DFT results

Calculations on orthorhombic Co3In2P4 (Pmc2_1) with r²SCAN+rVV10 yield a volumetric mass density of 6.43 g/cc, an energy relative to the most stable decomposition products of 181 meV per atom, an energy of cohesion of 4.08 eV per atom and a density of states at the Fermi level of 0.39 per eV per atom.
As measured, SiO2 (amorphous) has a formation enthalpy of -903.49 kJ/mol, or -3.1213 eV/atom (298.15 K). Calculations on cubic SiO2 (silicon(IV) oxide) (Pa-3) with r²SCAN0 yield a formation energy per atom of -3.1 eV per atom.
Calculations on tetragonal O4TaTi (P-42_1m) with r²SCAN+U yield a maximum local magnetic moment of 0.69 μ_B, a saturation magnetic polarisation J_s of 0.00 T and a min(E_non-FM) − E_FM of -3 meV per magnetic atom.
With DFT (r2SCAN), we obtain for TaRhCu (Cmcm) a rigidity modulus of 85 GPa and a Young's modulus of 227 GPa.
With hybrid DFT (HSE06), we obtain for tetragonal NbO8V7 (I-42m) a calculated band gap E_g of 1.5 eV.
Calculations on triclinic GeNiO5Ru (P-1) with r²SCAN+U yield a volumetric mass density of 6.54 g/cc and an energy relative to the most stable decomposition products of 78 meV per atom.
Calculations on orthorhombic FeGeS2 (C222) with r²SCAN+rVV10 yield a maximum local magnetic moment of 3.17 μ_B, a saturation magnetic polarisation J_s of 0.00 T and a min(E_non-FM) − E_FM of -214 meV per magnetic atom.
With DFT (r2SCAN), we obtain for orthorhombic LaO3 (Cmcm) a rigidity modulus of 38 GPa and a Young's modulus of 101 GPa.
In the lab, TaB (Cmcm) shows a volume of 11.21 Å³/atom (diffraction). Calculations on orthorhombic TaB (tantalum monoboride) (Cmcm) (NM calculation) with DFT (r2SCAN) yield a volume of 11 Å^3/atom.
With revTPSS, we obtain for L12 Fe3Al (Pm-3m) a volume of 12 Å^3/atom.
With r²SCAN+rVV10, we obtain for triclinic Bi2Si2Zn (P1) a volume of 25 Å^3/atom.
With DFT (r2SCAN), we obtain for monoclinic Cu2Mg2O3 (Pm) a formation energy per atom of -1.9 eV per atom.
With DFT (r2SCAN), we obtain for the cubic InTiV2(210) surface (Fm-3m) (remark: perhaps lowered by a distortion) a surface energy γ of 1.9 J/m^2.
Calculations on monoclinic MnNbO6P2 (P2_1/c) with r²SCAN+U+rVV10 yield a volume of 13 Å^3/atom.
With DFT (r2SCAN), we obtain for tetragonal BaMnNb4O8 (P4/m) a bulk modulus B of 188 GPa.
With diffusion Monte Carlo on cohesion (with LDA's fixed nodes, against r²SCAN+rVV10), we obtain for Te3SeO12 (R-3) a DMC correction to the cohesive energy of -0.47 eV per atom.
With r²SCAN+rVV10, we obtain for orthorhombic Co3NbP2 (Pmmn) a net magnetization of 0.3 μB per atom.
With DFT (r2SCAN), we obtain for the (100) surface of Ba2BiInO6 (Fm-3m) a surface energy γ of 1.1 J/m^2.
With DFT (r2SCAN), we obtain for Mg2RhH4 (Immm) a volumetric mass density of 3.46 g/cc, an energy relative to the most stable decomposition products of 31 meV per atom, an energy of cohesion of 2.96 eV per atom and a density of states at the Fermi level of 0.07 per eV per atom.
Calculations on rhombohedral O21Sr7Ta4V2 (R32) with constrained RPA (on r²SCAN's bands without spin) yield a cRPA Hund's coupling J for the frontier d bands of 0.41 eV, an ion-to-ion electron-transfer cost over the orbitals' spread due to hopping of 1.32, a cRPA U/W ratio of the frontier d bands of 2.57 and a cRPA Hubbard U for the frontier d bands of 3.4 eV.
With r²SCAN+U, we obtain for orthorhombic BMnO5Y (Pmmn) a formation energy per atom of -2.6 eV per atom.
Calculations on orthorhombic GaLaS5Sr2 (Ccce) with DFT (r2SCAN) yield a calculated minimum direct band gap of 2.35 eV.
Calculations on orthorhombic K2Mg3Pb2 (Ibam) with r²SCANh yield a formation energy per atom of -0.2 eV per atom.
Calculations on Ti2NiB3 (Cmcm) with the RPA on formation and cohesion (on r²SCAN's orbitals) (remark: from hcp Ti) yield a ΔE_f^RPA of -0.86 eV per atom.
Calculations on monoclinic Mn2O6Ti (P2_1) with DFT (r2SCAN) yield a rigidity modulus of 120 GPa and a Young's modulus of 299 GPa.
With DFT (r2SCAN), we obtain for trigonal B17Ir5Os12 (P3m1) a formation energy per atom of -0.2 eV per atom.
With DFT (r2SCAN), we obtain for monoclinic BaMoSe6Sr2 (P2) a volumetric mass density of 5.00 g/cc, an energy relative to the most stable decomposition products of 64 meV per atom and an energy of cohesion of 4.24 eV per atom.
Calculations on tetragonal Mg2Mn (P4/nmm) with DFT (r2SCAN) yield a formation energy per atom of 0.0 eV per atom.
With r²SCAN+U, we obtain for monoclinic AlO3Rh (C2/m) a volumetric mass density of 5.60 g/cc.
Calculations on hexagonal Cd2La (P6/mmm) with DFT (r2SCAN) yield a rigidity modulus of 25 GPa and a Young's modulus of 63 GPa.
Calculations on tetragonal Al2BeMnO6 (I4_1/amd) with hybrid DFT (HSE06) yield a maximum local magnetic moment of 2.49 μ_B, a saturation magnetic polarisation J_s of 0.00 T and a min(E_non-FM) − E_FM of -34 meV per magnetic atom.
With DFT (r2SCAN), we obtain for tetragonal Cr4H10Mn5Tc (P4/m) a formation energy per atom of 0.0 eV per atom.